Sr$_2$WO$_5$ in Pnma, #62 | HSE06 | computed electronic band gap 3.10 eV [measured: Sr2WO5 (Pna21): band gap 4.0 eV (powder, UV-vis diffuse reflectance)]
TiMnFe4 in F-43m, (100) surface | r2SCAN | work function Φ 4.11 eV
TiW$_3$ in Fm$\bar{3}$m, #225 | r2SCAN | bulk modulus 262 GPa
bismuth disulfide in C2/m, #12 | HSE06 | magnitude of ΔE$_g$ at +1% in-plane strain (HSE06) 32.4 meV